Volume, by material and method

Zr2Ga (I4/mcm): calculated: HSE 20.33 Å³/atom; DFT-LDA 19.15 Å³/atom; PBE0 20.33 Å³/atom | expt.: 20.39 Å³/atom (diffraction)
Li3In(BO3)2 (P21/c): calculated: r²SCAN 9.72 Å³/atom | expt.: 9.67 Å³/atom (diffraction)
V3B4 (Immm): calculated: r²SCAN 8.44 Å³/atom; GGA-PBE 8.53 Å³/atom; GGA-PBEsol 8.347 Å³/atom | expt.: 8.52 Å³/atom (diffraction); 8.62 Å³/atom (295 K, diffraction)
Co3Sb4O6F6 (I-43m): calculated: GGA-PBE 14.92 Å³/atom; r²SCAN 14.4 Å³/atom; PBE+U 14.99 Å³/atom | expt.: 14.38 Å³/atom (293 K, diffraction)
B2 YIr (Pm-3m): calculated: DFT-LDA 18.86 Å³/atom; r²SCAN 19.95 Å³/atom; r²SCAN+D3 19.66 Å³/atom | expt.: 19.65 Å³/atom (diffraction)
LiY3Si2O8F2 (C2/c): calculated: r²SCAN 11.79 Å³/atom | expt.: 11.80 Å³/atom (293 K, diffraction)
C2H8AuBrN4S2 (C2/c): calculated: r²SCAN+rVV10 12.35 Å³/atom | expt.: 12.94 Å³/atom (diffraction)
Lu8Te (P-62m): calculated: r²SCAN+rVV10 27.93 Å³/atom; r²SCAN 28.41 Å³/atom; GGA-PBE 28.72 Å³/atom | expt.: 28.74 Å³/atom (diffraction)